First-principles data

At the HSE06 hybrid DFT level, a neutral N antisite on the Ge site (N_Ge) in Ti5Ge3N (No. 193) (supercell size: 36 atoms, reference: pure elements) (remark: doubtful: it includes the strain energy of another functional's geometry) shows a formation enthalpy of 1.7 eV.

According to r2SCAN meta-GGA, a neutral Ti antisite on the Al site (Ti_Al) (next to 4 Al, 4 Nb and 4 Ti) in Al4RuNbTi2 (No. 47) (supercell size: 32 atoms, reference: pure elements) has a formation enthalpy of 0.7 eV.

At the DFT (PBEsol) level, MnCeSi (No. 129) shows a lattice constant a of 4.096 angstrom and a lattice parameter c of 6.390 angstrom. In the lab, it shows a = 4.125 Å.

According to HSE06 hybrid DFT, Br on the O site (Br_O) (site 4 of 4) in Ga4SrO7 (No. 15) (1/14 substitution) has a theoretical max. energy gap near EF of 3.650 eV and a theoretical gap between the highest occupied and lowest unoccupied levels of 0.000 eV.

At the BEEF-vdW level, a (001) film of YCoAl2 (about 14 Å thick) shows a workfunction of 4.2 eV.

According to r2SCAN meta-GGA, a neutral Pt vacancy defect (Vac_Pt) (site 2 of 3) in InPt4La2Si3 (No. 115) (supercell size: 30 atoms, reference: pure elements) has a formation enthalpy of 1.8 eV.

According to EV93, the (010) surface of YNbO4 (P2/c) (16.2 Å film) has an IP of 6.6 eV.

At the r2SCAN meta-GGA level, the (110) CuCaAs surface (No. 109) (film 7.2 angstroms in thickness) shows a specific surface energy of 0.8 J m-2.

According to SOGGA11, Cl on the S site (Cl_S) (site 1 of 6) in HgCd7S6Te2 (No. 156) (1/18 substitution) (remark: doubtful: it includes the strain energy of another functional's geometry) has a ΔE_sub of 0.4 eV.

According to DFT (PBEsol), Ru on the Ir site (Ru_Ir) (next to 6 Hf, 4 Ir and 2 Mg) in Ir6Hf5Mg (No. 12) (1/12 substitution) has a mean density of states in a window of roughly ±0.4 eV centred on EF of 0.556 states/eV per atom.

At the MACE-MPA-0 (machine-learned potential) level, SnZnTi6 (No. 123) shows a volume of 17 Å³/atom.

According to DFT (PBEsol), the (10-10) NiRbBr3 surface (No. 194) (film 6.3 angstroms in thickness) (remark: not the ground state) has a specific surface energy of 0.1 J m-2.

According to HSE06 hybrid DFT, the (110) SnAuCu surface (No. 216) (film 6.4 angstroms in thickness) (remark: doubtful) has a mean density of states in a window of roughly ±0.2 eV centred on EF of 0.300 states/eV per atom.

At the r2SCAN+SOC level, Cd on the In site (Cd_In) in BiIn2Pd8 (No. 65) (1/6 substitution) (remark: doubtful: it includes the strain energy of another functional's geometry) shows a ΔE_sub of 0.8 eV.

At the DFT-LDA level, Ga2Cs2As2O (No. 12) shows an electron effective mass m* of 0.27 m₀.

At the PET-OMat-S (machine-learned potential) level, Fe2PdMn6 (C2/m) (remark: not the ground state) shows a formation energy per atom of 0.0 eV/atom.

According to SevenNet-l3i5 (machine-learned potential), a neutral La antisite on the Ca site (La_Ca) in La2CaTe3 (No. 164) (supercell size: 24 atoms, reference: pure elements) has a formation enthalpy of 0.2 eV.

According to HSE06 hybrid DFT, the (100) V8N surface (No. 136) (film 4.3 angstroms in thickness) has a theoretical band gap Eg of 0.0 eV.

At the DFT-LDA level, Zn on the Cu site (Zn_Cu) in Cu2K3RbAs2 (No. 6) (1/8 substitution) shows a theoretical max. energy gap near EF of 0.557 eV and a theoretical gap between the highest occupied and lowest unoccupied levels of 0.000 eV.

According to r2SCAN+D3(BJ), a neutral Ga vacancy defect (Vac_Ga) (site 1 of 3) in Ga3In5Se8 (No. 6) (supercell size: 32 atoms, reference: pure elements) has a formation enthalpy of 2.5 eV.

At the mBEEF level, a neutral Mg antisite on the Sc site (Mg_Sc) in HfSc2Mg (No. 123) (supercell size: 48 atoms, reference: pure elements) (remark: doubtful: it includes the strain energy of another functional's geometry) shows a formation enthalpy of 0.0 eV.

At the DFT (PBEsol) level, a neutral O vacancy defect (Vac_O) in PbB2ZrO6 (No. 148) (supercell size: 30 atoms, reference: pure elements) shows a formation enthalpy of 6.1 eV.

According to DFT-LDA, a neutral Ca vacancy (site 3 of 5) in SrCa11 (P4/mmm) (24-atom cell) has a mean density of states in a window of roughly ±0.4 eV centred on EF of 1.245 states/eV per atom.

At the r2SCAN meta-GGA level, Ga3InAs4 (No. 121) shows a lattice constant a of 5.785 angstrom and a lattice parameter c of 11.52 angstrom.